Calculated properties

rhombohedral ReCl6 [R-3, #148] (-3% strain applied along the [0001] axis) was studied in r2SCAN+rVV10, where its magnetization M equals 0.14 μ_B/atom.

Within PBE, hexagonal CoPd [P-6m2, #187] is found to have a magnetization M of 1.10 μ_B/atom. Measurements on CoPd (alloy, Fm-3m) find a saturation moment per atom of 1.165 μB (magnetic induction).

Within WC, Fe4Co5Ni [P4/mmm] is found to have a magnetization M of 2.04 μ_B/atom.

Bi2RuFeO6 [R3] was studied in PBE, where its magnetization M equals 0.54 μ_B/atom.

FeCo2NiB4 [Pm] (at 16 GPa) was studied in LDA, where its magnetization M equals 0.00 μ_B/atom.

orthorhombic Fe2Ni [Cmcm, #63] was studied in PBEsol, where its magnetization M equals 1.96 μ_B/atom.

VMoSe2Te2 [P3m1] was studied in PBE+D3(BJ), where its magnetization M equals 0.14 μ_B/atom.

AgCuMn2Sb2 [P-4m2] (+1.5% biaxial strain in the (001) plane, other dimensions held) was studied in PBE, where its magnetization M equals 0.00 μ_B/atom.

Within PBE+U, NaV6CuO12 [P2] is found to have a magnetization M of 0.40 μ_B/atom.

orthorhombic CuZnF4 [Cmmm, #65] was studied in LDA, where its magnetization M equals 0.17 μ_B/atom.

Within PBE+U, orthorhombic RbInVO4 [Imm2, #44] is found to have a magnetization M of 0.00 μ_B/atom.

Within r²SCAN, rhombohedral MnFeTi2O6 [R3, #146] (at 1.5 GPa) is found to have a magnetization M of 0.10 μ_B/atom.

Within rev-vdW-DF2, rhombohedral NiSnCl6 [R3, #146] (lattice parameters set to NiSnBr6 values) is found to have a magnetization M of 0.25 μ_B/atom.

Within r2SCAN+D3(BJ), MnC2O6 [P21/c] (-1.2% biaxial strain in the (001) plane) is found to have a magnetization M of 0.33 μ_B/atom.

Within PBE, cubic Na2ReCl6 [Fm-3m, #225] is found to have a magnetization M of 0.33 μ_B/atom.

Within PBE+U, rhombohedral Na2VTeO6 [R3, #146] is found to have a magnetization M of 0.00 μ_B/atom.